DFT results

Crystal  Symmetry  System  Theory  Remark  Mean atomic volume [Å³/atom]  experimental value
Co2PtSiGe  Amm2  at 4 GPa  PET-OMat-S (machine-learned potential)  -  13.9  -
VCoNiSi3  R3m  +0.75% uniaxial strain along [1-100]  SevenNet-0 (machine-learned potential)  -  13.4  -
MgRh4Ga3  #65  -  r²SCAN  -  13.7  -
F  #87  at a pressure of 4 GPa  r2SCAN+D3(BJ)  -  11.7  -
Sr6SiGeO2  P4/mmm  -  LDA  -  24.2  -
Nb4Al3  #139  (001) plane strained biaxially by -3%  r²SCAN  -  16.8  -
In3GaS4  #8  -  r2SCAN+D3(BJ)  -  25.1  -
Ta4V5  #164  -  PBEsol  -  15.1  -
TiCo4Al3  #139  at a pressure of 3 GPa  EAM (force field)  -  13.1  -
Sc2Hg3Sb4  #215  -  r²SCAN  -  31.9  -
YTi2S4I  #123  (001) plane strained biaxially by -2%  PET-OMAD-S (machine-learned potential)  -  23.9  -
Sc2Te3  #70  at a pressure of 1.5 GPa  HSE06  -  29.0  Sc2Te3 (Fddd) at ambient pressure: volume = 29.41 Å³/atom (298 K, diffraction)
TiAuAl  #194  (10-10) plane strained biaxially by +1.5%  HSE06  -  16.5  -
PtVMoTe6  #8  -  r2SCAN+rVV10  -  25.4  -
SrGe2Sb2  #166  -  PBEsol  -  27.4  -
SrAg2SiO3Se  P1  -  HSE06  doubtful  17.4  -
SrBi2TiO6  #146  at a pressure of 3 GPa  PBEsol  -  14.2  -
SnIn6Te10  #166  -  rVV10  -  32.5  -
GaAlPAs  #25  -  LDA  -  21.3  -
Li2Ga2S3Te  #5  -  HSE06  -  22.2  -
Zr3InN  #221  -  LDA  -  17.5  -
Ga2Al2B3As7  #160  (0001) plane strained biaxially by +1.5%  HSE06  -  19.2  -
ZnSe  #136  (100) plane strained biaxially by -1.5%  PBEsol  -  23.3  unstrained ZnSe (F-43m): volume = 22.76 Å³/atom (diffraction)
PdSn  P21/m  -  r²SCAN  -  19.0  PdSn (Pnma): volume = 18.74 Å³/atom (diffraction)
Co4Ga3Sn  #123  -0.75% axial strain in the [100] direction  PET-OMAD-S (machine-learned potential)  -  12.3  -
BaScSiF  #129  -  LDA  -  23.5  -
CuAg3Cd2Ge2S4Se4  #5  -  r²SCAN  -  23.8  -
Cs2InH5  #123  +2% axial strain in the [110] direction  MACE-MPA-0 (machine-learned potential)  -  22.5  -
Sc3Zn  #221  -  MACE-MPA-0 (machine-learned potential)  -  21.3  -
Cd4SnSiO8  #156  -  BLYP+D3  -  14.9  -
1T-NbSe2  #164  +1.2% axial strain in the [11-20] direction  LDA  -  20.5  unstrained NbSe2 (P-6m2): volume = 22.24 Å³/atom (diffraction)
MoSe3  #63  -  LDA  -  23.3  -